Formula & Symmetry & System & experiment & Theory & Result \\
\hline
tetragonal AlGa2N3 & I-4m2, No. 119 & (001) in-plane biaxial strain of -0.5% & - & PBEsol & cell length a 3.140 Å; lattice constant c 13.42 Å; density 5.231 g/cm³; average nearest-neighbor distance 1.919 Å; minimum first-shell distance around Al 1.895 Å; longest Al–neighbour distance in the first coordination sphere 1.895 Å \\
tetragonal ordered Ga0.5Al0.5N & P4/mmm, No. 123 & - & - & PBEsol & cell length a 2.927 Å; lattice constant c 4.143 Å; density 5.834 g/cm³; average nearest-neighbor distance 2.070 Å; minimum first-shell distance around Al 2.070 Å; longest Al–neighbour distance in the first coordination sphere 2.071 Å \\
rutile stannic oxide & - & under 4 GPa pressure & SnO2 (cassiterite, P42/mnm) at ambient pressure: a = 4.73, c = 3.18 Å; SnO2 (tetragonal, P42/mnm) at ambient pressure: density 7 g/cm³ & PBEsol & cell length a 4.733 Å; lattice constant c 3.205 Å; density 6.970 g/cm³; average nearest-neighbor distance 2.048 Å; minimum first-shell distance around O 2.048 Å; longest O–neighbour distance in the first coordination sphere 2.063 Å \\
Cs2NaYCl6 & Fm-3m & - & a = 10.74 Å (diffraction) & r2SCAN & cell length a 10.73 Å; density 3.171 g/cm³; average nearest-neighbor distance 2.872 Å \\
O3-NaCoO2 & R-3m & - & a = 2.886, c = 15.587 Å (O3-type layered, 300 K, hexagonal setting, synchrotron powder XRD) & PBEsol & cell length a 2.890 Å; lattice constant c 15.38 Å; density 5.100 g/cm³; average nearest-neighbor distance 2.023 Å \\
trigonal TiSi2C3 & P3m1, No. 156 & (0001) in-plane biaxial strain of +1.5% & - & PBEsol & cell length a 3.191 Å; lattice constant c 7.809 Å; density 3.378 g/cm³; average nearest-neighbor distance 1.921 Å; minimum first-shell distance around Ti 1.995 Å; longest Ti–neighbour distance in the first coordination sphere 2.066 Å \\
rock-salt TaC & Fm-3m & at 8 GPa & TaC (Fm-3m) at ambient pressure: a = 4.455 Å; TaC (fcc, Fm-3m) at ambient pressure: density 14.5 g/cm³ & PBEsol & cell length a 4.407 Å; density 14.97 g/cm³; average nearest-neighbor distance 2.204 Å; minimum first-shell distance around C 2.204 Å; longest C–neighbour distance in the first coordination sphere 2.204 Å; volume change -2.200 % \\
LiZnN & F-43m & -1.5% biaxial strain in the (111) plane & unstrained LiZnN (F-43m): a = 4.9 Å; unstrained LiZnN (antifluorite type, F-43m): density 4.61 g/cm³ & PBEsol & cell length a 4.828 Å; density 5.098 g/cm³; average nearest-neighbor distance 2.078 Å; minimum first-shell distance around Zn 2.081 Å; longest Zn–neighbour distance in the first coordination sphere 2.119 Å; strain perpendicular to the (111) plane 1.033 % \\